First-principles data

WNbCSi (space group P3m1) was studied in r2SCAN, where its D(E) averaged from about 0.2 eV below to about 0.2 eV above E_F equals 0.638 states/eV per atom, its Fermi-surface average of v_F equals 3.019 10⁵ m/s, its direction-averaged Drude plasma frequency equals 3.853 eV, its bare in-plane plasma frequency ω_p,ab equals 3.742 eV, its ω_p ∥ c equals 4.067 eV and its (ρλ)_avg over directions equals 12.13 10⁻¹⁶ Ω m².

Within PBE, hcp Ag (space group P6_3/mmc) (uniaxially strained by +3% along [1-100], zero transverse strain) is found to have a D(E) averaged from about 0.2 eV below to about 0.2 eV above E_F of 0.289 states/eV per atom and a Fermi-surface average of v_F of 12.97 10⁵ m/s.

Experimentally, ZrN (Fm-3m) has a plasma energy of 7.35 eV (film, 295 K, Drude-Lorentz fit to published optical spectra). Within PBE, rock-salt ZrN (space group Fm-3m) (+0.75% shear strain between [110] and [001]) is found to have a D(E) averaged from about 0.2 eV below to about 0.2 eV above E_F of 0.341 states/eV per atom, a Fermi-surface average of v_F of 9.962 10⁵ m/s, a direction-averaged Drude plasma frequency of 8.688 eV, a (ρλ)_avg over directions of 6.707 10⁻¹⁶ Ω m², an E_strain of 0.250 meV atom⁻¹ and a shear stress of 0.899 GPa.

Be (space group P6_3/mmc) was studied in r2SCAN, where its D(E) averaged from about 0.2 eV below to about 0.2 eV above E_F equals 0.056 states/eV per atom, its direction-averaged Drude plasma frequency equals 5.903 eV, its bare in-plane plasma frequency ω_p,ab equals 6.323 eV, its ω_p ∥ c equals 4.955 eV, its (ρλ)_avg over directions equals 19.06 10⁻¹⁶ Ω m² and its basal-plane ρλ equals 17.02 10⁻¹⁶ Ω m².

Within PBE, C15 ZrMo2 (space group Fd-3m) (ε_biax = +1.2% in the (001) plane) is found to have a D(E) averaged from about 0.2 eV below to about 0.2 eV above E_F of 0.570 states/eV per atom, an E_strain of 3.748 meV atom⁻¹ and an average in-plane stress (tensile positive) of 2.665 GPa.

Within PBEsol, half-Heusler MgPdSb (space group F-43m) is found to have a D(E) averaged from about 0.2 eV below to about 0.2 eV above E_F of 0.408 states/eV per atom, a Fermi-surface average of v_F of 8.222 10⁵ m/s, a Voigt–Reuss–Hill shear modulus of 32.93 GPa, a Young's modulus E in the Hill approximation of 88.20 GPa, an elastic modulus C11 of 129.8 GPa and an elastic modulus C12 of 72.17 GPa.

Within RPBE, face-centered cubic Pd is found to have a D(E) averaged from about 0.2 eV below to about 0.2 eV above E_F of 2.099 states/eV per atom and a Fermi-surface average of v_F of 2.926 10⁵ m/s.

BN (space group P-6m2) was studied in revPBE+D3(BJ), where its D(E) averaged from about 0.2 eV below to about 0.2 eV above E_F equals 0.209 states/eV per atom, its Fermi-surface average of v_F equals 8.874 10⁵ m/s and its relative energy vs. the sphalerite-type polymorph equals 2557 meV atom⁻¹.

Within r2SCAN, CaCu5-type SrCu5 is found to have a D(E) averaged from about 0.2 eV below to about 0.2 eV above E_F of 0.458 states/eV per atom.

Within r2SCAN, D022 VAl3 (-0.8% [110] uniaxial strain) (remark: doubtful) is found to have a D(E) averaged from about 0.2 eV below to about 0.2 eV above E_F of 0.156 states/eV per atom.

Within PBE, VB (space group Cmcm) (in the NiB lattice) is found to have a D(E) averaged from about 0.2 eV below to about 0.2 eV above E_F of 0.257 states/eV per atom and a Fermi-surface average of v_F of 3.698 10⁵ m/s.

Cr3Si-type V3Ge was studied in PBEsol, where its D(E) averaged from about 0.2 eV below to about 0.2 eV above E_F equals 1.483 states/eV per atom.